Crystal	Method	Calculated E<sub>g</sub> [eV]	measured
hashemite (CrBaO<sub>4</sub>)	r²SCAN+U	3.24	band gap = 2.63 eV (powder, UV-visible diffuse reflectance)